1. AlB$_{2}$N$_{3}$ (P6$_{3}$/mmc): PBE0@PBE calculated energy gap 4.6 eV
2. C40 chromium disilicide, [0001] axis strained by +2.4%, remaining dimensions unchanged: HSEsol calculated energy gap 1.4 eV [experiment: unstrained CrSi2 (hexagonal C40, P6222): band gap 0.4 eV (quoted from earlier experiments)]
3. SnSSe (P3m1), -0.8% biaxial strain in the (0001) plane: r2SCANh calculated energy gap 1.1 eV [experiment: SnSSe (alloy, P-3m1): band gap 1.59 eV (nanostructure, diffuse reflectance)]
4. hafnium titanate (HfTiO$_{4}$) (I4$_{1}$/a): HSEsol calculated energy gap 4.9 eV [experiment: HfTiO4 (orthorhombic, Pbcn): optical gap 3.42 eV (film, as deposited, indirect allowed transition, XPS Hf:Ti 0.48:0.52, optical absorption)]
5. Y$_{2}$Ti$_{2}$O$_{3}$S$_{3}$ (P$\bar{4}$m2): DFT (LDA) calculated energy gap 0.0 eV
6. W$_{3}$MoTe$_{8}$ (Pmm2), ε$_{biax}$ = +1.5% in the (010) plane: HSE06@PBE calculated energy gap 1.1 eV
7. SrMnPbBi (I4/mmm): DFT (LDA) (remark: not the ground state) calculated energy gap 0.0 eV
8. Li$_{2}$TaNbO$_{6}$ (R3), uniaxially strained by -1.6% along [0001]: DFT-PBE calculated energy gap 3.5 eV